First-principles data

Within PBE0, a (11-20)-oriented Cd1 In1 O4 Sc1 surface (No. 160) (film thickness 6.8 Å) is found to have an E_vac − E_CBM of 2.98 eV. Within HSE, a (100)-oriented Cl2 I1 Li3 surface (No. 139) (film thickness 5.8 Å) (remark: doubtful: the cell's symmetry or starting geometry may have kept it from a lower structure) is found to have a computed direct band gap of 3.490 eV. Within GGA-PBE, a (10-10)-oriented hafnium nitride surface (No. 194) (film thickness 5.4 Å) (remark: doubtful: it includes the strain energy of another functional's geometry) is found to have a surface formation energy of 2.08 J m-2. a (100)-oriented Bi2 Ca2 O1 Sr2 surface (No. 44) (film thickness 7.2 Å) was studied in r²SCAN, where its electron work function equals 3.34 eV. a (11-20)-oriented Al1 Cu1 surface (No. 166) (film thickness 9.6 Å) was studied in GGA-PBEsol, where its N(E) within ~0.2 eV of EF equals 0.387 states/eV per atom. Within GGA-PBEsol, a slab model of the (001) surface of nickel monosilicide (thickness ≈ 11 Å, Co substituted for the outermost Ni) is found to have an electron work function of 4.56 eV. Within vdW-DF-C09, a neutral Se vacancy in beta-InSe (P63/mmc) (under +1.5% of biaxial strain in the (0001) plane, 32-atom cell, In-rich) (remark: doubtful: it includes the strain energy of another functional's geometry) is found to have a formation energy E_f of 1.50 eV. Within GGA-PBE, Sn replacing In in Al2 In1 N3 (No. 156) (11.1% Sn-doped) is found to have an a-axis length of 3.255 angstrom, a unit-cell edge length c of 8.101 angstrom, a ⟨d⟩ from the doped site to its 4 NNs of 2.079 angstrom and a change in cell volume per atom of 0.287 %. Al1 Ga1 N4 Sc2 (No. 123) was studied in GGA-PBEsol (remark: doubtful), where its direction-averaged optical dielectric constant equals 11.62 and its n_avg (long-wavelength limit, mean over directions) equals 3.409. Within r²SCAN, a neutral K vacancy defect (7-fold site) in potassium monofluorophosphate (No. 62) (28 atoms per supercell) is found to have a maximum local spin moment of 0.096 μB. Within HSE, the (11-20) surface of Al2AsSb (R3m) (8.5 Å film) is found to have an ionization energy of 5.48 eV. Within HSEsol, the (11-20) surface of LuCuNI (P3m1) (7.4 Å film) is found to have an ionization energy of 4.71 eV. The (11-20) surface of InAlSb2 (R3m) (11.1 Å film) was studied in LDA, where its avg. NN distance rNN equals 2.681 angstrom, its film thickness t from the outermost nuclear positions equals 9.677 angstrom and its minimum nearest-neighbour distance equals 2.638 angstrom. Within GGA-PBE, Cs3RbH4 (Pm-3m) is found to have a hole effective mass (harmonic mean over directions) of 0.650 m_e. Within GGA-PBEsol, a slab model of the (11-20) surface of Al1 As3 Ga2 (parent-cubic {110} orientation, thickness of about 8 Å, with replacement of the outermost arsenic by antimony) is found to have an ionization energy of 4.52 eV. Within SevenNet-0+D3(BJ) (machine-learned potential), Sb substituting for Si in SnSiO4 (Cmmm) (1 in 4) is found to have an energy of substitution of 4.11 eV. calcium titanate (No. 148) was studied in r²SCAN, where its volume equals 12.2 Å^3/atom. Measurements on CaTiO3 (Pnma) find a volume of 11.17 Å³/atom (298 K, diffraction). Within r²SCAN, a neutral Ni-on-In antisite in La2Ni2In (P4/mbm) (30-atom cell, from the pure elements) is found to have a formation energy E_f of 1.60 eV. Mg1 Mn3 Te4 (No. 115) was studied in GGA-PBE, where its maximum local spin moment equals 4.275 μB. Within GGA-PBEsol, a (11-20)-oriented Ge2 Si1 surface (No. 156) (5.9 Å slab, dangling bonds saturated with H) is found to have a surface energy referenced to the bulk and molecular H2 of 0.283 J m-2. Within HSE06@PBE, a (11-20)-oriented Al1 Ga1 In2 N4 surface (No. 156) (film thickness 8.4 Å) is found to have an E_vac − E_CBM of 4.36 eV. A neutral Al-on-In antisite defect (site 2 of 4) in Al1 As4 In4 P1 (No. 8) (relative to the pure elements, supercell of 30 atoms) was studied in LAK (remark: doubtful: it includes the strain energy of another functional's geometry), where its formation energy E_f equals -0.44 eV. a (100)-oriented Al1 As2 Ga2 Sb1 surface (No. 44) (film thickness 8.3 Å) was studied in PBE+D3(BJ), where its ionization energy equals 4.75 eV. a (11-20)-oriented Ir1 Ru1 surface (No. 187) (film thickness 6.8 Å) was studied in GGA-PBEsol, where its electron work function equals 4.72 eV.